First-principles data

compound; space group; system; expt.; functional; remark; result
NbSe2Te2Zr; P-3m1; -; -; OFR2; -; DOS within ~0.2 eV of EF 0.635 states/eV per atom
Cd5S3Se2; Immm; -; -; GGA-PBEsol; -; DOS within ~0.2 eV of EF 0.204 states/eV per atom
NbSe6Sn2; C2/m; at 1.5 GPa; -; TM; -; DOS within ~0.2 eV of EF 0.230 states/eV per atom
Se2SnTa; P6_3/mmc; -; -; LDA; -; DOS within ~0.2 eV of EF 0.393 states/eV per atom
Pt5Ag; P4/mmm; +1.6% biaxial strain in the (100) plane, other dimensions held; -; HSE; -; "DOS within ~0.2 eV of EF 0.920 states/eV per atom; strain energy Es 11.57 meV/atom; average of the two in-plane principal stresses (tension taken as positive) 7.015 GPa"
HfPdAu; I4mm; on the lattice of HfPdCu; -; r²SCAN; -; "DOS within ~0.2 eV of EF 0.314 states/eV per atom; average band velocity magnitude at EF 6.244 10⁵ m/s; Voigt–Reuss–Hill shear modulus 84.61 GPa; E_Hill 230.3 GPa; single-crystal elastic constant C11 320.6 GPa; single-crystal elastic constant C12 276.8 GPa"
Zr3NbTi2Ge4; Amm2; +0.8% biaxial strain in the (100) plane; -; r2SCAN-L; -; DOS within ~0.2 eV of EF 0.804 states/eV per atom
Co2CuNiSn4; C2/m; on the lattice of NiAu2CuSn4; -; AM05; -; DOS within ~0.2 eV of EF 0.812 states/eV per atom
Al4HfIr5; P4/mmm; +0.75% uniaxial strain along [001]; -; BLYP; -; DOS within ~0.2 eV of EF 0.223 states/eV per atom
AuCuPd6; P4/mmm; -2.4% uniaxial strain along [001]; -; GGA-PBEsol; doubtful; DOS within ~0.2 eV of EF 1.033 states/eV per atom
MgO6Pb2Re; Fm-3m; -; -; AM05; -; DOS within ~0.2 eV of EF 0.368 states/eV per atom
Cu3Nb2Ti2; P3m1; -; -; r²SCAN; -; DOS within ~0.2 eV of EF 1.050 states/eV per atom
FeTe3; P2_1/m; -; -; HSE; -; DOS within ~0.2 eV of EF 0.283 states/eV per atom
MoNbW3; Fmm2; -; -; OFR2; -; DOS within ~0.2 eV of EF 0.443 states/eV per atom
LuCuSb2; P4/nmm; -; -; HSE; -; DOS within ~0.2 eV of EF 0.273 states/eV per atom
P5Sb; Cm; -4.5% biaxial strain in the (001) plane; -; M11-L; -; DOS within ~0.2 eV of EF 0.124 states/eV per atom
chromium monosilicide; P2_1/c; -2% uniaxial strain along [100]; -; GGA-PBEsol; -; "DOS within ~0.2 eV of EF 0.651 states/eV per atom; strain energy Es 5.673 meV/atom; uniaxial normal stress (compression negative) -7.882 GPa"
MnSe3Ta; P2_1/m; at 1 GPa; -; r2SCAN+rVV10; doubtful: this method may have relaxed the cell to another structure than the given one; "DOS within ~0.2 eV of EF 0.490 states/eV per atom; max. atomic spin moment ms 4.154 μB"
AsBInP; R3m; -; -; r2SCAN+D3(BJ); -; "DOS within ~0.2 eV of EF 0.237 states/eV per atom; average band velocity magnitude at EF 7.838 10⁵ m/s"
HfSi4Ti3; Pmmm; -1% uniaxial strain along [100]; -; r²SCAN; -; "DOS within ~0.2 eV of EF 0.538 states/eV per atom; strain energy Es 0.668 meV/atom; uniaxial normal stress (compression negative) -1.400 GPa"
CrMn3Mo4; P4/mmm; -; -; BEEF-vdW; doubtful; "DOS within ~0.2 eV of EF 1.192 states/eV per atom; spin polarisation near the Fermi level 47.14 %; max. atomic spin moment ms 1.974 μB"
NOY8; C2; +3% biaxial strain in the (010) plane; -; revTPSS; -; DOS within ~0.2 eV of EF 1.445 states/eV per atom
LaMnGe; P4/nmm; +2% uniaxial strain along [001], other dimensions held; unstrained LaMnGe (P4/nmm): ordered moment = 3.58 μB (for Mn, 2 K, neutron powder diffraction); BEEF-vdW; -; "DOS within ~0.2 eV of EF 0.860 states/eV per atom; spin polarisation near the Fermi level -66.19 %; max. atomic spin moment ms 2.235 μB; strain energy Es 1.218 meV/atom; uniaxial normal stress (compression negative) 1.077 GPa"
discandium carbide; P-3m1; -2.25% biaxial strain in the (0001) plane; -; HSEsol; -; "DOS within ~0.2 eV of EF 0.503 states/eV per atom; average band velocity magnitude at EF 2.747 10⁵ m/s; strain energy Es 15.53 meV/atom; average of the two in-plane principal stresses (tension taken as positive) -6.645 GPa"
AlGaMn2; P4/mmm; -; -; LDA; -; "DOS within ~0.2 eV of EF 0.853 states/eV per atom; average band velocity magnitude at EF 2.244 10⁵ m/s; spin polarisation near the Fermi level -54.84 %; max. atomic spin moment ms 1.991 μB"
CrB-type NbB; Cmcm; +3% biaxial strain in the (010) plane; -; AM05; -; "DOS within ~0.2 eV of EF 0.239 states/eV per atom; average band velocity magnitude at EF 5.421 10⁵ m/s"
AlCo5; P4/mmm; -; -; GGA-PBEsol; -; "DOS within ~0.2 eV of EF 1.073 states/eV per atom; spin polarisation near the Fermi level -64.71 %; Voigt–Reuss–Hill shear modulus 92.07 GPa; E_Hill 241.5 GPa; single-crystal elastic constant C11 354.6 GPa; single-crystal elastic constant C12 80.35 GPa"
CMo2N3Nb2; P3m1; +2.4% uniaxial strain along [0001], other dimensions held; -; GGA-PBEsol; -; "DOS within ~0.2 eV of EF 0.363 states/eV per atom; strain energy Es 12.46 meV/atom; uniaxial normal stress (compression negative) 16.16 GPa"
Ag3Sn5; Cm; -; -; r²SCAN; -; DOS within ~0.2 eV of EF 0.379 states/eV per atom
VWS3Se; R3m; -; -; vdW-DF2; -; "DOS within ~0.2 eV of EF 0.218 states/eV per atom; spin polarisation near the Fermi level -67.99 %; max. atomic spin moment ms 0.894 μB"
Ag4Au3; I4/mmm; -; -; GGA-PBEsol; -; DOS within ~0.2 eV of EF 0.269 states/eV per atom
MoPtSi; Cmmm; -; -; GGA-PBEsol; -; DOS within ~0.2 eV of EF 0.592 states/eV per atom